First-principles data

According to PBEsol, hexagonal ordered W0.8Mo0.2N [P-6m2] (-1% biaxial strain in the (0001) plane) has a D(E) averaged from about 0.2 eV below to about 0.2 eV above EF of 0.499 states/eV per atom and an average in-plane stress (tensile positive) of -7.400 GPa.
At the LDA level, PtNiSi2 [Pmc21] shows a D(E) averaged from about 0.2 eV below to about 0.2 eV above EF of 0.238 states/eV per atom.
According to PBEsol, trigonal GeAl2 [P-3m1] has a D(E) averaged from about 0.2 eV below to about 0.2 eV above EF of 0.425 states/eV per atom.
According to PBEsol, fluorite-type Al2Cu [Fm-3m] (at 10 GPa) has a D(E) averaged from about 0.2 eV below to about 0.2 eV above EF of 0.269 states/eV per atom and an average band velocity magnitude at EF of 11.55 10⁵ m/s.
According to PBEsol, trigonal NbMoS2Se2 [P3m1] (+1.6% biaxial strain in the (0001) plane, other dimensions held) has a D(E) averaged from about 0.2 eV below to about 0.2 eV above EF of 0.483 states/eV per atom.
According to LDA, trigonal YAlB2N4 [P3m1] has a D(E) averaged from about 0.2 eV below to about 0.2 eV above EF of 0.387 states/eV per atom.
According to optB88-vdW, trigonal Pt2Si3C3Sn2 [P3m1] (on the lattice of Ge2Si3C3Sn2) has a D(E) averaged from about 0.2 eV below to about 0.2 eV above EF of 0.357 states/eV per atom.
According to LDA, monoclinic NbW3CN3 [Cm] (+3% biaxial strain in the (001) plane) has a D(E) averaged from about 0.2 eV below to about 0.2 eV above EF of 0.390 states/eV per atom.
According to PBEsol, cubic SrRuO3 (at 2.5 GPa) has a D(E) averaged from about 0.2 eV below to about 0.2 eV above EF of 0.591 states/eV per atom, a spin polarization P close to the Fermi level of 7.95 % and a largest local magnetic moment (spin contribution) of 0.734 Bohr magnetons. Measurements on SrRuO3 (Pnma) at ambient pressure find an ordered moment of 1.4 μB (for Ru, neutron powder diffraction).
At the PBE+D3(BJ) level, trigonal HfVNbS6 [P3m1] shows a D(E) averaged from about 0.2 eV below to about 0.2 eV above EF of 0.385 states/eV per atom, a spin polarization P close to the Fermi level of 33.68 % and a largest local magnetic moment (spin contribution) of 1.081 Bohr magnetons.
According to LAK, trigonal ordered Sn0.25Si0.25Ge0.5 [P3m1] has a D(E) averaged from about 0.2 eV below to about 0.2 eV above EF of 0.020 states/eV per atom.
According to WC, tetragonal CaYPS [P4/mmm] has a D(E) averaged from about 0.2 eV below to about 0.2 eV above EF of 0.035 states/eV per atom.
According to optB88-vdW, monoclinic ordered Ba0.5Ca0.5Si2 [P2/m] (+2% uniaxial strain along [010]) has a D(E) averaged from about 0.2 eV below to about 0.2 eV above EF of 0.194 states/eV per atom.
According to PBEsol, hexagonal Ni4MgGe [P-6m2] (at 10 GPa) has a D(E) averaged from about 0.2 eV below to about 0.2 eV above EF of 0.593 states/eV per atom.
According to LDA (VWN), trigonal Ge2SbGaTe5 [P3m1] has a D(E) averaged from about 0.2 eV below to about 0.2 eV above EF of 0.283 states/eV per atom.
According to r2SCAN+D4, orthorhombic AlBNSb [Pmm2] (at 3 GPa) has a D(E) averaged from about 0.2 eV below to about 0.2 eV above EF of 0.211 states/eV per atom.
At the PBE+D3 level, Mg2LiGe [F-43m] (remark: doubtful) shows a D(E) averaged from about 0.2 eV below to about 0.2 eV above EF of 0.393 states/eV per atom and an average band velocity magnitude at EF of 7.782 10⁵ m/s.
At the PBEsol level, rhombohedral Co3PtGeSi3 [R3] shows a D(E) averaged from about 0.2 eV below to about 0.2 eV above EF of 0.460 states/eV per atom.
At the PBE level, tetragonal Fe5Co2PdNi2 [P4/mmm] (at 4 GPa) shows a D(E) averaged from about 0.2 eV below to about 0.2 eV above EF of 1.128 states/eV per atom, a spin polarization P close to the Fermi level of -73.58 % and a largest local magnetic moment (spin contribution) of 2.854 Bohr magnetons.
According to vdW-DF-C09, Co2Rh [I4/mcm] (on the lattice of Co2Cu) has a D(E) averaged from about 0.2 eV below to about 0.2 eV above EF of 1.238 states/eV per atom, a spin polarization P close to the Fermi level of -18.87 % and a largest local magnetic moment (spin contribution) of 1.551 Bohr magnetons.
According to PBEsol, monoclinic ordered Nb0.25Ta0.75P [Pm] (+2.4% uniaxial strain along [100]) has a D(E) averaged from about 0.2 eV below to about 0.2 eV above EF of 0.389 states/eV per atom, an energy difference ΔE with respect to the unstrained lattice of 4.171 meV atom⁻¹ and a uniaxial stress (tension positive) of 2.929 GPa.
At the PBE level, a sheet of HfSnS2Se2 (-0.8% biaxial strain in its plane) shows a D(E) averaged from about 0.2 eV below to about 0.2 eV above EF of 0.136 states/eV per atom, an energy difference ΔE with respect to the unstrained lattice of 1.342 meV atom⁻¹ and a mean in-plane 2D stress (positive = tensile) of -0.611 N/m.
According to PBEsol, monoclinic Y3Ir2Ga2Sb2 [C2/m] (+1% uniaxial strain along [001]) has a D(E) averaged from about 0.2 eV below to about 0.2 eV above EF of 0.460 states/eV per atom, an energy difference ΔE with respect to the unstrained lattice of 0.717 meV atom⁻¹ and a uniaxial stress (tension positive) of 1.224 GPa.
According to PBEsol, VSi4C5 [Imm2] has a D(E) averaged from about 0.2 eV below to about 0.2 eV above EF of 0.305 states/eV per atom, a spin polarization P close to the Fermi level of 80.79 % and a largest local magnetic moment (spin contribution) of 0.644 Bohr magnetons.